tetragonal LiFe₂SiP (I4mm) was studied in PBEsol (remark: without LO-TO splitting), where its ω_max(Γ) equals 459 cm⁻¹.
Within PBEsol, L21 TaCo₂Al (-0.75% biaxial strain in the (001) plane) (remark: without LO-TO splitting) is found to have an ω_max(Γ) of 330 cm⁻¹.
Experiment gives NaAlH4 (I41/a) a highest zone-centre phonon of 1762 cm⁻¹ (Raman). Within PET-MAD-S 1.6+D3(BJ) (machine-learned potential), orthorhombic NaAlH₄ (Cmcm) (remark: without LO-TO splitting) is found to have an ω_max(Γ) of 1888 cm⁻¹.
tetragonal ordered MgSe₀.₂₅Te₀.₇₅ (I4̄2m) (+1.6% biaxial strain in the (001) plane, other dimensions held) was studied in r²SCAN (remark: without LO-TO splitting), where its ω_max(Γ) equals 282 cm⁻¹.
Within r²SCAN, orthorhombic ordered Sn₀.₅Ge₀.₅ (Pmna) (+2% uniaxial strain along [010]) (remark: without LO-TO splitting) is found to have an ω_max(Γ) of 261 cm⁻¹.
trigonal La₃SeS₂ (P3̄m1) was studied in PBEsol (remark: without LO-TO splitting), where its ω_max(Γ) equals 266 cm⁻¹.
Within PET-OMat-S (machine-learned potential), tetragonal RuNi₃Ge₂ (P4mm) (remark: without LO-TO splitting) is found to have an ω_max(Γ) of 304 cm⁻¹.
LaZnSi (P63/mmc) was studied in PBEsol (remark: without LO-TO splitting), where its ω_max(Γ) equals 332 cm⁻¹.
Within PBEsol, inverse Heusler Co₂NiGa (remark: without LO-TO splitting) is found to have an ω_max(Γ) of 260 cm⁻¹.
cubic MgTiRuIr (F4̄3m) (+2% biaxial strain in the (111) plane) was studied in r²SCAN (remark: without LO-TO splitting), where its ω_max(Γ) equals 354 cm⁻¹.
Within PBEsol, triclinic Cu₂ZnGeTe₂Se₂ (P1) (remark: without LO-TO splitting) is found to have an ω_max(Γ) of 236 cm⁻¹.
Within PET-OMat-S (machine-learned potential), tetragonal ordered KNaS₀.₅Te₀.₅ (P4mm) (remark: without LO-TO splitting) is found to have an ω_max(Γ) of 204 cm⁻¹.
cubic RbKNaBi (F4̄3m) was studied in PBEsol (remark: without LO-TO splitting), where its ω_max(Γ) equals 120 cm⁻¹.
AgZn2InSe4 (I-42m) (-3% biaxial strain in the (001) plane) was studied in PET-OMat-S+D3(BJ) (machine-learned potential) (remark: without LO-TO splitting), where its ω_max(Γ) equals 225 cm⁻¹.
Within MACE-MPA-0 (machine-learned potential), orthorhombic Cs₃TaS₂Se₂ (Fmm2) (-2% biaxial strain in the (001) plane) (remark: without LO-TO splitting) is found to have an ω_max(Γ) of 407 cm⁻¹.
Within PBEsol, monoclinic CsK₂InCl₄ (P2/m) (on the lattice of RbK2InCl4) (remark: without LO-TO splitting) is found to have an ω_max(Γ) of 167 cm⁻¹.
Within r²SCAN, trigonal MgIr₂Sn₂ (P3̄m1) (remark: without LO-TO splitting) is found to have an ω_max(Γ) of 298 cm⁻¹.
Within MACE-MPA-0 (machine-learned potential), Ca2ZnAl3 (R-3m) (remark: without LO-TO splitting) is found to have an ω_max(Γ) of 261 cm⁻¹.
black orthorhombic CsPbI₃ (-2.4% uniaxial strain along [100], other dimensions held) was studied in PBEsol (remark: without LO-TO splitting), where its ω_max(Γ) equals 118 cm⁻¹.
tetragonal Cs₂NaNbSe₄ (I4̄2m) was studied in r²SCAN (remark: without LO-TO splitting), where its ω_max(Γ) equals 311 cm⁻¹.
trigonal MoW₂Ru₉ (P3̄m1) was studied in HSE06 (remark: without LO-TO splitting), where its ω_max(Γ) equals 234 cm⁻¹.
cubic LiScNiPb (F4̄3m) was studied in WC (remark: without LO-TO splitting), where its ω_max(Γ) equals 389 cm⁻¹.
orthorhombic Mg₃Se₂Te (Imm2) was studied in PBEsol (remark: without LO-TO splitting), where its ω_max(Γ) equals 289 cm⁻¹.
LiClF2 (R-3m) was studied in PBEsol (remark: without LO-TO splitting), where its ω_max(Γ) equals 489 cm⁻¹.
InGaAl4P2As4 (Cm) (+3% biaxial strain in the (100) plane) was studied in PBEsol (remark: without LO-TO splitting), where its ω_max(Γ) equals 397 cm⁻¹.
Within PBEsol, rhombohedral ordered AlP₀.₈Sb₀.₂ (R3m) (+1% biaxial strain in the (0001) plane) (remark: without LO-TO splitting) is found to have an ω_max(Γ) of 441 cm⁻¹.
LaIrSiP (P4/nmm) was studied in PBEsol (remark: without LO-TO splitting), where its ω_max(Γ) equals 529 cm⁻¹.
B2 AuMg (Pm3̄m) was studied in AM05+SOC (remark: without LO-TO splitting), where its ω_max(Γ) equals 211 cm⁻¹.
Within PBEsol, orthorhombic ordered Cs₀.₅Rb₀.₅LiZnO₂ (C222) (-2% uniaxial strain along [001]) (remark: without LO-TO splitting) is found to have an ω_max(Γ) of 566 cm⁻¹.
Within SevenNet-l3i5 (machine-learned potential), trigonal CaMn₂P₂ (P3̄m1) (remark: without LO-TO splitting) is found to have an ω_max(Γ) of 355 cm⁻¹.
orthorhombic Sc₃NiCu₂ (Cmmm) (-3% biaxial strain in the (001) plane) was studied in PBEsol (remark: without LO-TO splitting), where its ω_max(Γ) equals 255 cm⁻¹.
rhombohedral Ti₃Mo₂Si₂C₇ (R3m) (-2.25% biaxial strain in the (0001) plane) was studied in PBEsol (remark: without LO-TO splitting), where its ω_max(Γ) equals 810 cm⁻¹.